{"compound": "BaSrTe2", "space_group": "R3m", "method": "r2SCAN", "cell length a [angstrom]": 4.764, "c [angstrom]": 24.94}
{"compound": "Ga2Al2NP3", "space_group": "P3m1", "system": "C substituting for P (next to 1 Al and 3 Ga), 8.33% C", "method": "HSE06", "calculated maximum bandgap in the neighbourhood of the Fermi energy [eV]": 0.767, "calculated highest occupied to lowest unoccupied eigenvalue gap [eV]": 0.000}
{"compound": "Bi2TeSe2", "space_group": "Cm, monoclinic", "method": "SCAN+rVV10", "mixing enthalpy with respect to R3m Bi2Te3 and R3m Bi2Se3 [meV atom⁻¹]": -3.293}
{"compound": "vacancy-ordered double perovskite cesium zirconium chloride(111) slab", "system": "film 12.0 angstroms in thickness", "method": "r2SCAN", "calculated band gap Eg [eV]": 4.19, "measured": "Cs2ZrCl6 (Fm-3m): optical gap = 4.77 eV (nanostructure, UV-visible absorption onset)"}